First-principles data

Within vdW-DF-cx, As₃Se₂S (space group P-3m1, trigonal) is found to have a formation energy per atom of -0.12 eV/atom.
a PdCu₄(131) slab (space group Cmmm, orthorhombic) was studied in r2SCAN, where its surface formation energy equals 1.70 J/m2.
kilchoanite (Ca₃Si₂O₇) was studied in r²SCAN, static, by perturbation theory, where its largest zero-frequency second-harmonic coefficient d for co-polarized fields equals 0.46 pm/V and its static Kurtz–Perry effective NLO coefficient dKP equals 0.215 pm/V.
Aurivillius-phase BaBi₂Ta₂O₉ (space group I4/mmm, tetragonal) was studied in G0W0 with spin-orbit coupling, where its theoretical Eg equals 3.15 eV.
TaNi₃Pt₄ (space group I4/mmm, tetragonal) was studied in r2SCAN (remark: the magnetic order is undecided), where its maximum local magnetic moment equals 0.83 Bohr magnetons, its saturation magnetic polarisation Js equals 0.00 T, its abs(P(EF)) equals 0.00 % and its energy advantage of parallel spin alignment over the best alternative arrangement equals -3 meV per magnetic atom.
Within Boltzmann equation in r²SCAN, LiBaSb (space group P6₃/mmc, hexagonal) is found to have a r2SCAN Boltzmann-transport lattice thermal conductivity anisotropy (highest/lowest direction) at 300 K of 1.17, a r2SCAN BTE phonon thermal conductivity κph in the direction of poorest heat conduction at 300 K of 3.16 W m⁻¹ K⁻¹, a r2SCAN average phonon linewidth-to-frequency ratio at 300 K of 0.8 % and a directionally averaged lattice thermal conductivity κL at 300 K from the r2SCAN phonon BTE of 3.52 W m⁻¹ K⁻¹.
tetragonal Sr₂CaWO₆ was studied in r2SCAN, where its net spin moment equals 0.00 Bohr magnetons per atom.
UIrSi (space group Pnma) was studied in r2SCAN, where its shear modulus G equals 60 GPa and its elastic modulus (E) equals 160 GPa.
AgIn₅Te₈ (space group P-42m, tetragonal) was studied in r2SCAN, where its theoretical Eg equals 0.70 eV. In experiments on it, the band gap is 1.11 eV (optical).
a Hf₂ZrSnN(010) slab (space group Cmcm, orthorhombic) was studied in r2SCAN, where its surface formation energy equals 1.72 J/m2.
Within r²SCAN, from the optical spectrum, Mn2Pt5Zn (space group P4/mmm) is found to have a plasma frequency of the conduction electrons of 5.12 eV.
Within r2SCAN, InGaSe₃ (space group P6₁, hexagonal) is found to have a phononic thermal conductivity κph parallel to the crystallographic a axis at 300 K from the BTE at the r2SCAN level of 1.73 W m⁻¹ K⁻¹, a lattice thermal cond. κ_latt ∥ b (T = 300 K, r2SCAN, Boltzmann eq.) of 1.73 W m⁻¹ K⁻¹, a κL,c(300 K) from DFT (r2SCAN) + phonon BTE of 2.12 W m⁻¹ K⁻¹, a phonon mean free path at 50% cumulative lattice thermal conductivity at 300 K (BTE, r2SCAN) of 77.1 nm, a κL (avg., isotopically pure, 300 K, r2SCAN-BTE) of 1.88 W m⁻¹ K⁻¹ and a τ_4ph⁻¹/τ_tot⁻¹ for heat-carrying modes (r2SCAN-BTE, T = 300 K) of 7.0 %.
chalcopyrite BeSiAs₂ was studied in HSE06, where its lattice thermal conductivity along the most conductive direction at 300 K from the Boltzmann transport equation with HSE06 equals 141.69 W m⁻¹ K⁻¹.
Within r2SCAN, Ti₄BN₂ (space group Cmcm, orthorhombic) is found to have a shear modulus G of 137 GPa and an elastic modulus (E) of 340 GPa.
Ca₂W₃O₈ (space group Cm, monoclinic) was studied in phonons at Γ and the response to a field (r²SCAN+U), where its static dielectric constant εs (AMSET input) equals 13.2 and its effective polar optical phonon energy equals 66 meV.
NaLa₄S₅ (space group I4/m, tetragonal) (temperature: 300) was studied in Boltzmann equation in PBEsol, where its PBEsol-BTE average phonon linewidth normalized by frequency at 300 K equals 1.44 % and its fraction of lattice thermal conductivity due to wave-like tunneling at 300 K from the Boltzmann transport equation with PBEsol equals 0.45 %.
Within r2SCAN, Ca₅(PO₄)₃ (space group P6₃/m, hexagonal) is found to have an average volume per atom of 13.3 Å³ per atom.
β-FeMoO₄ (temperature: 300) was studied in Boltzmann equation in PET-OMat, on a structure that the potential relaxed and DFT didn't (remark: without scattering by spins), where its direction-averaged lattice thermal conductivity at 300 K from the phonon BTE with a machine-learning interatomic potential equals 1.59 W m⁻¹ K⁻¹, its BTE-calculated κ_latt in the direction of easiest heat flow at 300 K (ML interatomic potential) equals 1.73 W m⁻¹ K⁻¹, its lattice thermal conductivity along the least conductive direction at 300 K (BTE, machine-learned potential) equals 1.43 W m⁻¹ K⁻¹, its ratio of maximum to minimum directional lattice thermal conductivity at 300 K from the Boltzmann transport equation with a machine learning interatomic potential equals 1.21, its κL,avg (300 K, isotopically pure, BTE, MLIP) equals 1.59 W m⁻¹ K⁻¹ and its κ_lat (a axis, 300 K, MLIP-BTE) equals 1.70 W m⁻¹ K⁻¹.
Within MPB, on r²SCAN with the gap of HSE06, BaSrMgWO6 (space group F-43m) is found to have a minimum center-to-center spacing of two waveguides at a wavelength of 532 nm of 867 nm.
Ag₂InGaO₄ (space group C2/m, monoclinic) (temperature: 300) was studied in Boltzmann equation in PET-MAD, on a structure that the potential relaxed and DFT didn't, where its coherence fraction κC/κL at 300 K (MLIP, BTE) equals 2.00 %, its MLIP-BTE ratio of four-phonon to total scattering for heat-conducting modes at T = 300 K equals 15.0 %, its phonon mean free path at which the normalized cumulative κL reaches 0.5 (BTE with an MLFF, T = 300 K) equals 70.7 nm, its κ_lat (a axis, 300 K, MLIP-BTE) equals 18.96 W m⁻¹ K⁻¹, its bb component of the lattice thermal conductivity tensor at 300 K (BTE with MLIP force constants) equals 9.42 W m⁻¹ K⁻¹ and its c-axis lattice thermal conductivity at 300 K from the Boltzmann transport equation with a machine-learned potential equals 10.41 W m⁻¹ K⁻¹.
Within AMSET without the carriers' screening of phonons (r²SCAN's bands fitted to HSE06's, with spin-orbit coupling), La₂MgNiO₆ (space group R-3, rhombohedral) is found to have a μp at 600 K from AMSET of 1 cm² V⁻¹ s⁻¹, a peak thermoelectric power factor (PF) for holes calculated with AMSET at 600 K of 4.4 μW/(cm K²), an AMSET thermopower at 600 K for 10¹⁹ cm⁻³ hole doping of 493 μV K⁻¹, a maximum p-type thermoelectric figure of merit at 600 K (assumed κL) of 0.21, a hole drift mobility along the second-best axis at T = 600 K from AMSET of 1 cm² V⁻¹ s⁻¹ and an inverse hole lifetime due to polar phonons in the impurity-free crystal at 600 K of 455.0 per ps.
Within r2SCAN, MgMnFe (space group Amm2) is found to have an incompressibility of 67 GPa.
SrMgZnSn2 (space group P4/nmm) was studied in Ziman's formula (on r²SCAN's electron-phonon coupling, with PBEsol's spin-orbit correction), where its temperature coefficient of the phonon-limited resistivity at 300 K (r2SCAN, with any spin-orbit correction) equals 0.346 % per K.
TiTa₃ (space group Immm, orthorhombic) was studied in r2SCAN, where its average volume per atom equals 17.8 Å³ per atom.
GaSiTe₃ (space group P-31m, trigonal) was studied in HSE06+D3, where its theoretical minimum vertical gap between the valence and conduction bands equals 0.67 eV, its calculated density equals 5.88 g/cm³ and its signed distance to the hull of all other phases (positive above) equals 23 meV/atom.
HfMoZn4 (space group F-43m) was studied in HSE06, intrinsic part, bands filled at 300 K, where its spin Hall conductivity (HSE06) equals -83 ħ/e S/cm and its HSE06 intrinsic SHC for a spin current polarized along its flow direction equals 0 ħ/e S/cm.
Within PBEsol, BaCaAg (space group P2₁/c, monoclinic) is found to have an average volume per atom of 35.7 Å³ per atom.
GaS (space group R-3m, rhombohedral) was studied in r²SCAN+rVV10, where its average volume per atom equals 21.6 Å³ per atom. Experimentally, GaS (P63/mmc) has a volume of 21.57 Å³/atom (diffraction).
Within DD-RSH-CAM with spin-orbit coupling, Ca₂TeS (space group R3m, rhombohedral) is found to have a theoretical Eg of 3.78 eV.
Within PBEsol, Cu₃In (space group P6₃/mmc, hexagonal) is found to have a shear modulus G of 37 GPa and an elastic modulus (E) of 101 GPa.
Within r²SCAN+rVV10, the (023) surface of ThRh2In2 (space group Cmc21) is found to have a surface formation energy of 1.46 J/m2.
Mg₄Ag₂In₅ (space group P2/m, monoclinic) was studied in r2SCAN, where its average volume per atom equals 21.8 Å³ per atom.